Simulation summary

Within PET-MAD-S 1.6 (machine-learned potential), TiNbN$_{2}$ (#25) is found to have a ΔH$_{f}$ of -1.59 eV/atom.
La$_{2}$TiFeO$_{6}$ (#38) was studied in DFT-PBE, where its ΔH$_{f}$ equals -2.77 eV/atom.
WFe$_{2}$B$_{3}$ (#12) was studied in SevenNet-l3i5 (machine-learned potential), where its ΔH$_{f}$ equals -0.35 eV/atom.
Within WC, SrCaCu$_{2}$Sb$_{2}$ (#164) (remark: doubtful: it includes the strain energy of another functional's geometry) is found to have a ΔH$_{f}$ of -0.71 eV/atom.
Mg$_{2}$SnSiP$_{4}$ (#82) was studied in DFT-PBEsol, where its ΔH$_{f}$ equals -0.35 eV/atom.
Within PBE+U, Cs$_{2}$RbNiF$_{6}$ (#12) is found to have a ΔH$_{f}$ of -2.65 eV/atom.
Co$_{2}$AlNi (#47) was studied in PET-OMat-S (machine-learned potential), where its ΔH$_{f}$ equals -0.17 eV/atom.
HgZn$_{3}$S$_{2}$Se$_{2}$ (#25) was studied in r²SCAN+D3(BJ) (remark: doubtful: it includes the strain energy of another functional's geometry), where its ΔH$_{f}$ equals -0.73 eV/atom.
Within r²SCAN+SOC, YGa2AlN4 (R3m) (remark: doubtful: it includes the strain energy of another functional's geometry) is found to have a ΔH$_{f}$ of -0.77 eV/atom.
Fe$_{3}$Ga (#139) was studied in DFT-PBEsol (remark: not the ground state), where its ΔH$_{f}$ equals -0.03 eV/atom.
Within DFT-PBE, Sn$_{2}$GeSi (#6) is found to have a ΔH$_{f}$ of 0.11 eV/atom.
Within DFT-PBEsol, Sn2Si3C4Ge (Cm) (remark: doubtful: it relaxed to a cell whose proportions differ from the given one's by over 8%) is found to have a ΔH$_{f}$ of 0.45 eV/atom.
Within DFT-PBEsol, Pb2HfSnO6 (P4/mmm) (remark: doubtful: it includes the strain energy of another functional's geometry) is found to have a ΔH$_{f}$ of -2.12 eV/atom.
As measured, TiO2 (phase not stated) has a formation enthalpy of -944.7 kJ/mol, or -3.264 eV/atom (298 K). titanium dioxide-B was studied in DFT-PBE, where its ΔH$_{f}$ equals -3.05 eV/atom.
Experiment gives Rb2SnCl6 (Fm-3m) a formation enthalpy of -1529 kJ/mol (powder, 298 K, solution calorimetry). Within DFT-PBEsol, vacancy-ordered double perovskite rubidium hexachlorostannate (#225) is found to have a ΔH$_{f}$ of -1.57 eV/atom.
Within DFT-PBE, VAlCSi (R3m) is found to have a ΔH$_{f}$ of -0.20 eV/atom.
Within PBE+U, Mn2Cu5O6 (P-31m) is found to have a ΔH$_{f}$ of -1.20 eV/atom.
FeCoB$_{2}$ (#11) was studied in DFT-PBE (remark: doubtful: it includes the strain energy of another functional's geometry), where its ΔH$_{f}$ equals -0.36 eV/atom.
Within rVV10, delafossite CuAlO2 (R-3m) (remark: doubtful: it includes the strain energy of another functional's geometry) is found to have a ΔH$_{f}$ of -2.25 eV/atom.
ReMn$_{2}$O$_{6}$ (#136) was studied in PBE+U, where its ΔH$_{f}$ equals -2.01 eV/atom.
Within PBE+U, Li$_{4}$NiF$_{7}$ (#31) is found to have a ΔH$_{f}$ of -2.77 eV/atom.
Within DFT (LDA), V$_{6}$CuNi (#200) is found to have a ΔH$_{f}$ of -0.07 eV/atom.
PdCoSi$_{4}$ (#166) was studied in DFT-PBE (remark: doubtful: it includes the strain energy of another functional's geometry), where its ΔH$_{f}$ equals -0.33 eV/atom.
Ba2ZrTiO6 (P4/mmm) was studied in DFT-PBEsol, where its ΔH$_{f}$ equals -3.29 eV/atom.
Within DFT (LDA), WTa$_{3}$STe$_{7}$ (#6) (remark: doubtful: it includes the strain energy of another functional's geometry) is found to have a ΔH$_{f}$ of -0.35 eV/atom.
InGa$_{2}$N$_{3}$ (#44) was studied in PET-OMat-S (machine-learned potential), where its ΔH$_{f}$ equals -0.30 eV/atom.
CoAu$_{2}$F$_{8}$ (#14) was studied in PBE+U, where its ΔH$_{f}$ equals -1.68 eV/atom.
Within DFT-r2SCAN, CaLuAl4Ge4 (P2/m) (remark: doubtful: it includes the strain energy of another functional's geometry) is found to have a ΔH$_{f}$ of -0.43 eV/atom.
Within DFT-PBEsol, InGa$_{2}$P$_{3}$ (#156) is found to have a ΔH$_{f}$ of -0.30 eV/atom.
ZrTi$_{3}$Si$_{4}$ (#6) was studied in PET-OMat-S (machine-learned potential), where its ΔH$_{f}$ equals -0.79 eV/atom.
Within DFT-r2SCAN, Mg$_{2}$CdCaTe$_{4}$ (#8) is found to have a ΔH$_{f}$ of -1.05 eV/atom.
MgZnO2 (Pmn21) was studied in WC, where its ΔH$_{f}$ equals -2.14 eV/atom.